First-principles data

* Ba2TbSbO6 (space group Fm-3m): r²SCAN (remark: 4f levels left out) gap slope with pressure 80.7 meV/GPa, computed gap slope with log volume -11.7 eV, computed least direct gap slope with log volume -11.7 eV, hydrostatic bulk modulus 145 GPa
* MgAgInSn (space group Cm): r²SCAN mean Bader charge (Mg) 1.54 e, mean Bader charge (Ag) -0.73 e, mean Bader charge (In) -0.05 e, mean Bader charge (Sn) -0.76 e
* MgZr5N6 (space group C2/m): r²SCAN mean Bader basin volume (Mg) 4.7 Å³, mean Bader basin volume (Zr) 11.3 Å³, mean Bader basin volume (N) 13.4 Å³
* Ba4O3 (space group R-3m): r2SCAN+rVV10 states at the Fermi level per eV per atom of its element (Ba 5d) 0.56, states at the Fermi level per eV per atom of its element (O 2p) 0.038
* Hf3NiIr2ZnGa2 (space group Amm2): r²SCAN elastic constant (C11) 192 GPa, elastic constant (C12) 149 GPa, elastic constant (C13) 154 GPa, elastic constant (C22) 275 GPa, elastic constant (C23) 118 GPa, elastic constant (C33) 275 GPa
* SrLa7Cu3ZnO16 (space group P1): r²SCAN magnetic moment 0.00 μB/atom
* Fe3Pt (space group Pm-3n): r²SCAN site moments (Fe) 3.05 μB, site moments (Pt) 0.51 μB [measured: Fe3Pt (Pm-3m): ordered moment = 2.7 μB (for Fe); Fe3Pt (ordered fcc, Pm-3m): ordered moment = 0.5 μB (for Pt)]
* AlSbO4 (aluminum antimonate) (space group I4_1md): r²SCAN electron mass (in the ab plane) 0.36 m_e, electron mass (along c) 0.30 m_e
* Cs2LaNpS4 (space group P-3m1): r2SCAN+rVV10 shifted to the HSE06 gap refractive index at 589 nm (across c) 2.59, refractive index at 589 nm (along c) 2.22
* K2Pd(SO4)2 (space group P-1): HSE computed least direct gap 3.74 eV, computed band gap with spin-orbit coupling 3.68 eV
* LaPd2Al9 (space group I4_1/amd): r²SCAN reflectance (450 nm) 63 %, reflectance (550 nm) 64 %, reflectance (633 nm) 67 %, reflectance (650 nm) 68 %
* ZrNb2Al5 (space group I4/mmm): r²SCAN mean Bader basin volume (Zr) 16.7 Å³, mean Bader basin volume (Nb) 18.3 Å³, mean Bader basin volume (Al) 16.5 Å³
* TaV2W2 (space group R-3m): r²SCAN states at the Fermi level 1.05 per eV per atom
* Na2Sn3Te6 (space group C2/m): r2SCAN+rVV10 resistivity times mean free path along worst axis 72.0 ×10⁻¹⁶ Ω m²
* La15FeGe9 (space group P6_3mc): r²SCAN mean Bader basin volume (La) 26.9 Å³, mean Bader basin volume (Fe) 20.2 Å³, mean Bader basin volume (Ge) 35.7 Å³
* SrMg2Rh (space group Cmcm): r²SCAN electrons per atom (filled shells, Rh 4d) 9.1, band centre from the Fermi level (filled shells, Rh 4d) -1.87 eV
* Hf4InAsN2 (space group P-6m2): r²SCAN field gradient Vzz (In) -23.5 ×10²¹ V/m², field gradient's asymmetry (In) 0.00, quadrupole coupling size (In) 439 MHz, highest NQR line (In) 73.2 MHz, field gradient Vzz (As) 2.36 ×10²¹ V/m², field gradient's asymmetry (As) 0.00
* CeMgPt (space group P-62m): r²SCAN site moments (Ce) 1.00 μB
* LaYH2I4 (space group P-6m2): r2SCAN+rVV10 nearest neighbours (La–H) 2.37 Å, nearest neighbours (Y–H) 2.37 Å, nearest neighbours (Y–I) 3.15 Å, nearest neighbours (La–I) 3.25 Å
* HoNiGa2 (space group Cmcm): r²SCAN unscreened plasma energy of free electrons 4.04 eV, least unscreened plasma energy over polarisations 3.23 eV, lowest plasmon 14.59 eV, plasmonic quality −ε1/ε2 at 633 nm 0.20, sunlight absorbed by an opaque piece 44 %, daylight through a 10 nm film 26 %
* Fe2CoRh6 (space group Fmmm): r²SCAN mean Bader basin volume (Fe) 10.1 Å³, mean Bader basin volume (Co) 10.6 Å³, mean Bader basin volume (Rh) 14.7 Å³
* PrNi2Sb2 (space group I4/mmm): r²SCAN (remark: 4f levels left out) computed band gap 0.00 eV
* HfGeS3 (space group Pnma): r2SCAN + SOC valence spin splitting 0.00 meV, valence spin splitting coefficient α 0.00 eV Å, conduction spin splitting 0.00 meV, conduction spin splitting coefficient α 0.00 eV Å
* SrAu5 (space group F-43m): r²SCAN states at Fermi level with spin-orbit coupling 0.28 per eV per atom
* TlI (thallium iodide) (space group Cmcm): r2SCAN+rVV10 shear modulus 8.5 GPa, Young's modulus 22.1 GPa, Poisson ratio 0.31, density 7.20 g/cm³, hydrostatic bulk modulus 18.9 GPa, universal anisotropy index 2.9 [measured: density = 7.09 g/cm³ (specific gravity), bulk modulus = 17.1 GPa]
* K2AcPuTe4 (space group P2/m): r2SCAN+rVV10 shifted to the HSE06 gap computed onset above band gap 0.23 eV, onset of direct absorption at 10 per μm 3.46 eV, direct absorption at 589 nm 0.00 per μm, efficiency of an ideal solar cell 0.5 μm thick by direct absorption 12.5 %
* AgZnGa2 (space group C2/c): r²SCAN width of hyperbolic range 0.00 eV, mean interband ε2 from 800 to 2500 nm 73
* TlScGa2Br6 (space group R3): r2SCAN + SOC valence spin splitting 0.00 meV, valence spin splitting coefficient α 0.11 eV Å, conduction spin splitting 21 meV, conduction spin splitting coefficient α 0.21 eV Å
* Sc2ZrAl (space group I-4m2): r²SCAN magnetic moment 0.00 μB/atom
* Ag8Zn2Sn (space group P2/m): r²SCAN interband ε2 (3 eV) 7.4, interband ε2 (5 eV) 3.3
* C8H18Br4Si2 (space group P-1): r2SCAN+rVV10 mean Bader charge (Si) 1.99 e, mean Bader charge (C) -0.19 e, mean Bader charge (H) 0.02 e, mean Bader charge (Br) -0.69 e
* Fe2InO4 (space group Cm): r2SCAN+U volume 11.8 Å³/atom